Calculated properties

Task: estimate the DFT-PBEsol result for NiBaO₃ (Pm-3m).
Answer: calculated energy gap 0.00 eV

Q: What does PET-OMAD-S (machine-learned potential) give for AlZr₃Te (Cmcm)?
A: The E_form is -0.40 eV/atom.

Q: What does DFT-PBEsol give for β-cristobalite-type GeO₂ (I-42d)?
A: The static dielectric constant ε_0 is 5.2.
Experiment gives GeO2 (P42/mnm) a static permittivity of 14.5 (single crystal, in the basal plane, infrared reflectance).

Task: estimate the DFT-r2SCAN result for SnAgGe₂Te₄ (P2/m) ([010] axis strained uniaxially by +0.75%).
Answer: cell parameter a 7.340 Å, lattice constant b 4.270 Å, lattice parameter c 7.375 Å, D_calc 6.719 g/cm3, mean distance to the closest neighbouring atom 2.974 Å and shortest center-to-vertex distance in the Te coordination polyhedron 2.941 Å

Q: What does DFT-PBEsol give for chalcopyrite MgSiN₂ (+1.2% biaxial strain parallel to (001))?
A: The static dielectric constant ε_0 is 9.3.
Measurements on unstrained MgSiN2 (Pna21) find a static permittivity of 9.5 (powder).

Q: What does DFT-r2SCAN give for BaGe₄O₉ (P321) ((11-20) in-plane biaxial strain of +1.6%, no out-of-plane cell relaxation)?
A: The lowest ω_opt(Γ) (< 0 if imaginary) is 46.50 cm-1, the mean high-frequency relative permittivity is 3.224 and the directionally averaged long-wavelength refractive index is 1.796.
Measurements on unstrained BaGe4O9 (P321) find a refractive index of 1.783 (at 589 nm, along c, polarizing microscope).

Task: estimate the PET-OMat-S (machine-learned potential) result for Pt₄Co₂Pd₂Fe (Cm).
Answer: G_VRH 76.24 GPa, Young's modulus (Voigt–Reuss–Hill average) 194.6 GPa, Poisson's ratio (Voigt–Reuss–Hill average) 0.276, polycrystalline longitudinal sound velocity 4.040 km/s, polycrystalline transverse sound velocity 2.248 km/s and Debye temperature derived from elastic moduli 307.3 K

Q: What does DFT-r2SCAN give for NbZr₂ScC₄ (P-1)?
A: The average DOS within approximately ±0.4 eV of the Fermi level is 0.151 states/eV per atom and the ΔE vs. P2/m order is -4.685 meV/atom.

Q: What does DFT (LDA) give for AlCoRuTa (Pmmm)?
A: The average DOS within approximately ±0.2 eV of the Fermi level is 0.806 states/eV per atom, the mean magnitude of the group velocity on the Fermi surface is 2.897 10⁵ m/s, the DOS spin polarization near E_F is 14.07 % and the max. atomic spin moment m_s is 0.259 Bohr magnetons.

Task: estimate the OFR2 result for HfAgSi2 (P4/nmm).
Answer: E_form -0.28 eV/atom

Q: What does HISS give for IrCoLaAsP (C222)?
A: The average DOS within approximately ±0.2 eV of the Fermi level is 0.279 states/eV per atom.

Task: estimate the RS-DDH result for MgSrO₄ (C2).
Answer: calculated energy gap 6.02 eV

Q: What does DFT-r2SCAN give for B19 RhMo (Pmma) ([100] axis strained uniaxially by -1.2%)?
A: The mean atomic volume is 14.5 Å^3/atom.

Q: What does PET-OMat-S (machine-learned potential) give for Zn₇Pt₃ (Amm2) (remark: without LO-TO splitting)?
A: The maximum zone-center phonon frequency (no LO-TO splitting) is 198 cm-1.

Task: estimate the GW (G0W0@r2SCAN) result for rhombohedral S (R-3) (at 1.5 GPa).
Answer: calculated E_g (direct) 3.649 eV

Q: What does MS-B86bl give for Ta₂TiSiC₄ (R3m) (remark: doubtful: it includes the strain energy of another functional's geometry)?
A: The E_form is -0.33 eV/atom.

Task: estimate the WC result for SrTlF₃ (Pm-3m) (same cell size and shape as TlYbF₃).
Answer: calculated energy gap 4.27 eV

Q: What does PBEsol0 give for Be4MgTe5 (I-4m2)?
A: The lowest photon energy hν with α ≥ 10 μm⁻¹ is 4.786 eV, the reflectance at 589 nm is 18.73 %, the index of refraction at 589 nm is 2.526, the extinction coefficient at 589 nm is 0.000, the index of refraction at 193 nm is 3.550 and the extinction coefficient at 193 nm is 2.964.

Task: estimate the DFT-r2SCAN result for InScLi₂S₄ (P222₁) (remark: doubtful).
Answer: orientationally averaged effective hole mass (harmonic average) 1.515 m0

Q: What does SevenNet-l3i5 (machine-learned potential) give for GaTi₃C (Pm-3m)?
A: The mean atomic volume is 14.5 Å^3/atom.

Task: estimate the r2SCAN+D3(BJ) result for Sc₂S₃ (Fddd) (at a pressure of 0.5 GPa).
Answer: mean atomic volume 20.8 Å^3/atom

Task: estimate the MACE-MPA-0 (machine-learned potential) result for ZrHf₃P₄O₂ (Amm2).
Answer: lowest ω_opt(Γ) (< 0 if imaginary) -58.14 cm-1

Task: estimate the DFT-HSE06 result for 10H-ZnS (P63mc).
Answer: m_e* 0.20 m0
Measurements on ZnS (phase not stated) find an electron mass of 0.28 m_e (300 K).

Task: estimate the DFT-PBEsol result for Cd₂Pd₄Mg₃ (P-3m1).
Answer: average DOS within approximately ±0.2 eV of the Fermi level 0.343 states/eV per atom, elastic constant C11 176.2 GPa, elastic constant C12 86.38 GPa, elastic constant C13 62.46 GPa, elastic constant C33 171.2 GPa and elastic constant C44 18.54 GPa